Computed values

GW (G0W0@PBE) gives GaAlAs2 [P3m1] (at 2 GPa) a theoretical Eg^dir of 1.721 eV.
PBE0@PBE predicts that ordered MgS₀.₅Se₀.₅ [P4̄m2, No. 115] has a theoretical Eg^dir of 4.492 eV.
PBE gives Na₃Cl₂I [P3̄m1, No. 164] (biaxially strained by +1.6% in the (0001) plane) a theoretical Eg^dir of 3.052 eV.
PBE predicts that wurtzite AlAs [P6₃mc, No. 186] has a theoretical Eg^dir of 1.677 eV. In experiments on AlAs (F-43m), the smallest direct gap is 2.9 eV (300 K).
LDA (VWN) gives InGaS2 [R3m] (on the lattice of InGaSe2) a theoretical Eg^dir of 0.389 eV.
PBE predicts that ordered PbHf₀.₅Ti₀.₅O₃ [P4mm, No. 99] (ε_biax = +1.5% in the (100) plane, all other strains zero) has a theoretical Eg^dir of 2.851 eV.
GW (G0W0@PBE) predicts that lonsdaleite (C) [P6₃/mmc, No. 194] (biaxially strained by +1% in the (0001) plane) has a theoretical Eg^dir of 6.515 eV. In the lab, unstrained C (diamond) shows a smallest direct gap of 7.3 eV (E0' transition).
PBEsol gives AuBiNb₂O₆ [Pmm2, No. 25] (biaxially strained by -1.5% in the (100) plane) a theoretical Eg^dir of 0.800 eV.
PBE predicts that ordered Zr₀.₂₅Ti₀.₇₅O₂ [P4̄m2, No. 115] has a theoretical Eg^dir of 2.252 eV.
HSE06 predicts that Ga2O3 [R3m] (on the lattice of Al2O3) has a theoretical Eg^dir of 5.047 eV. When unstrained Ga2O3 (β, C2/m) is measured, the smallest direct gap is 4.9 eV (ARPES).
r²SCAN gives B₄P₂AsSb [Cm, No. 8] a theoretical Eg^dir of 1.221 eV.
HSE06@PBE predicts that AlSb [F-43m] (+3% biaxial strain in the (111) plane) has a theoretical Eg^dir of 1.545 eV. In the lab, unstrained AlSb (F-43m) shows a smallest direct gap of 2.3 eV (300 K).
HSE06@PBE gives InGa₂Al₃N₆ [Cm, No. 8] (+1% [001] uniaxial strain) a theoretical Eg^dir of 3.158 eV.
LDA predicts that t-HfO₂ has a theoretical Eg^dir of 4.577 eV. Experiment gives HfO2 (monoclinic, P21/c) a smallest direct gap of 5.61 eV (powder, 300 K, diffuse reflectance).
PBE0@PBE gives ordered InOCl₀.₅Br₀.₅ [Pmm2, No. 25] ([100]–[001] shear strain: +0.75%) a theoretical Eg^dir of 3.999 eV.
PBE+D3(BJ) gives Sb₂SSeI₂ [Pmn2₁, No. 31] ([100]–[001] shear strain: +1.8%) a theoretical Eg^dir of 1.500 eV.
PBE gives a free-standing 2D crystal of ordered Zr₀.₅Ti₀.₅SnS₄ (+4% equibiaxial in-plane strain) a theoretical Eg^dir of 0.419 eV.
PBE0 predicts that Li₂ZnTiH₈ [P1̄, No. 2] (-3% [001] uniaxial strain) has a theoretical Eg^dir of 3.188 eV.
GW (G0W0@PBE) predicts that Rb₂Mg₂SbBi [P4mm, No. 99] has a theoretical Eg^dir of 1.013 eV.
PBEsol gives Cs4InVP4 [I222] (+6.75% shear strain between [010] and [100]) a theoretical Eg^dir of 0.190 eV.
PBE predicts that Y2TaNbO8 [C2] has a theoretical Eg^dir of 3.970 eV.
r²SCAN gives MgMnO₃ ilmenite a theoretical Eg^dir of 2.711 eV.
optB86b-vdW gives WS₂ [P6₃/mmc, No. 194] (-2.4% [112̄0] uniaxial strain) a theoretical Eg^dir of 1.967 eV. In the lab, unstrained WS2 (P63/mmc) shows a smallest direct gap of 2.0 eV (300 K, A exciton transition energy, exciton binding not added).
TASK predicts that O3-NaCoO₂ [R3̄m, No. 166] (+1% [11̄00] uniaxial strain) (remark: doubtful: the result may have an error that comes from the set-up or the analysis) has a theoretical Eg^dir of 1.869 eV.
PBE gives Pb₂SnTiO₆ [Amm2, No. 38] (biaxially strained by +0.5% in the (001) plane) a theoretical Eg^dir of 2.247 eV.
HSE06 gives ordered Sn₀.₂₅Si₀.₇₅O₂ [Pmm2, No. 25] a theoretical Eg^dir of 5.004 eV.
GW (G0W0@PBE) predicts that Li4NCl [R-3m] (-3% biaxial strain in the (0001) plane) has a theoretical Eg^dir of 3.348 eV.
B3LYP predicts that LaLuO₃ [P3m1, No. 156] has a theoretical Eg^dir of 6.445 eV. When LaLuO3 (Pnma) is measured, the optical gap is 5.6 eV (at an unstated temperature, on a single crystal).
HSE06@PBE gives ordered CdIn₀.₅Ga₁.₅O₄ [R3̄m, No. 166] (biaxially strained by -1.2% in the (0001) plane) a theoretical Eg^dir of 2.973 eV.
LDA (VWN) predicts that ordered W₀.₅Mo₀.₅S₁.₅Se₀.₅ [P3m1, No. 156] (-3.6% [0001] uniaxial strain) has a theoretical Eg^dir of 1.290 eV.
HSE06@PBE gives CsTlF₃ [Fm3̄m, No. 225] (biaxially strained by -2% in the (001) plane) a theoretical Eg^dir of 3.138 eV.
PBEsol gives BeY₃PS₄ [P4̄3m, No. 215] (biaxially strained by -3% in the (001) plane) a theoretical Eg^dir of 1.457 eV.